First-principles data

DFT-r2SCAN predicts that CuO (space group No. 131) (remark: without LO-TO splitting) has a highest-frequency Γ mode without LO–TO splitting of 537 cm-1. Experimentally, CuO (monoclinic tenorite, C2/c) has a highest zone-centre phonon of 633.5 cm⁻¹ (powder, in situ Raman).
SevenNet-l3i5 (machine-learned potential) gives AgLuZn (space group No. 189) (remark: doubtful: it relaxed to a cell whose proportions differ from the given one's by over 8%) a bulk elastic modulus of 77 GPa.
DFT-r2SCAN predicts that InAl2GaP4 (space group Pmm2) has an average volume per atom of 22 Å^3/atom.
sX-LDA predicts that BeHgMg$_{2}$Se$_{4}$ (space group No. 160) has a calculated band-gap energy of 1.4 eV.
r2SCAN+D3(BJ) gives I$_{8}$Br$_{3}$Cl (space group No. 1) a crystal density of 4.306 g/cm3, a mean distance to the closest neighbouring atom of 2.699 Å, a unit cell dimension a of 7.265 Å, a unit-cell edge length b of 7.517 Å, a c-axis length of 9.593 Å and an average Br nearest-neighbor distance of 2.614 Å.
DFT-HSE06 predicts that LuAlNb2O8 (space group Cm) (remark: without LO-TO splitting) has a highest-frequency Γ mode without LO–TO splitting of 933 cm-1.
B3PW91 predicts that stannite Cu$_{2}$ZnSiTe$_{4}$ has a calculated band-gap energy of 1.4 eV. In experiments on it, the band gap is 1.47 eV (tetragonal).
DFT-r2SCAN predicts that BaNiSn$_{3}$ (space group No. 107) (on the lattice of SrNiSn3) has a mean distance to the closest neighbouring atom of 2.729 Å and a mean bond length between the Ba site and its 17 nearest neighbours of 3.619 Å.